{"formula": "rhombohedral CsMoBr6", "sg": "R-3m", "xc": "MS0", "net spin moment [μ_B/atom]": 0.1}
{"formula": "orthorhombic LaCoRhPt3", "sg": "Imma", "xc": "PBEsol", "remark": "not the ground state", "formation energy [eV/atom]": -0.5}
{"formula": "orthorhombic gallium vanadate (GaVO4)", "sg": "Cmcm", "xc": "HSE06+BSE", "binding energy of the first direct exciton [eV]": 1.103, "optical gap (lowest bright exciton) [eV]": 3.956, "refractive index at λ = 589 nm from the Bethe–Salpeter equation": 2.151}
{"formula": "Pd5GeP", "sg": "P4/mmm", "xc": "PET-OMAD-S (machine-learned potential)", "modulus of rigidity (Hill average) [GPa]": 55.16, "VRH Young's modulus [GPa]": 150.1, "elastic modulus C11 [GPa]": 240.7, "elastic modulus C12 [GPa]": 172.5, "elastic modulus C13 [GPa]": 136.3, "elastic modulus C33 [GPa]": 245.8}
{"formula": "VCu3", "sg": "P63/mmc", "xc": "PBEsol", "near-Fermi-level density of states (DOS, window half-width ≈ 0.2 eV) [states/eV per atom]": 0.888, "maximum local spin moment [μB]": 1.628}
{"formula": "tetragonal Fe6GaTl", "sg": "P4/mmm", "xc": "PBEsol", "mean atomic volume [Å3/atom]": 13}
{"formula": "monoclinic gold monosulfide (AuS)", "sg": "P21/c", "xc": "BEEF-vdW", "computed VBM–CBM gap [eV]": 0.3}
{"formula": "NbS2", "case": "sheet, +2% uniaxial strain in its plane, at right angles to a shortest lattice vector", "xc": "r2SCAN", "softest optical mode frequency at q = 0 (negative if unstable) [cm⁻¹]": 186.9}
{"formula": "triclinic LaY5Sc2O12", "sg": "P1", "xc": "HSE06", "computed VBM–CBM gap [eV]": 6.0}
{"formula": "monoclinic Mg2Ge3", "sg": "C2/m", "xc": "HISS", "mean atomic volume [Å3/atom]": 19}
{"formula": "trigonal Ta4Hf5", "sg": "P-3m1", "xc": "HSE12s", "computed VBM–CBM gap [eV]": 0.0}
{"formula": "Xe", "sg": "Im-3m", "case": "at 0.5 GPa", "xc": "r²SCAN+D4", "median photon energy of the optical transitions [eV]": 10.68}
{"formula": "Ta7Mo", "sg": "P4/mmm", "xc": "EAM (force field)", "modulus of rigidity (Hill average) [GPa]": 71.41, "VRH Young's modulus [GPa]": 191.2, "elastic modulus C11 [GPa]": 304.0, "elastic modulus C12 [GPa]": 126.6, "elastic modulus C13 [GPa]": 163.4, "elastic modulus C33 [GPa]": 265.9}
{"formula": "monoclinic Cs2HfF4Cl2", "sg": "C2/m", "xc": "PET-MAD-S 1.6 (machine-learned potential)", "B_0 [GPa]": 15}
{"formula": "orthorhombic MgHg2Zn2Te5", "sg": "C222", "xc": "HSE06", "formation energy [eV/atom]": -0.5}
{"formula": "M-gadolinium tantalate", "experiment": "saturation moment per atom = 1.147 μB (powder, saturating magnetisation at 2 K and 9 T)", "xc": "HLE17", "net spin moment [μ_B/atom]": 1.2}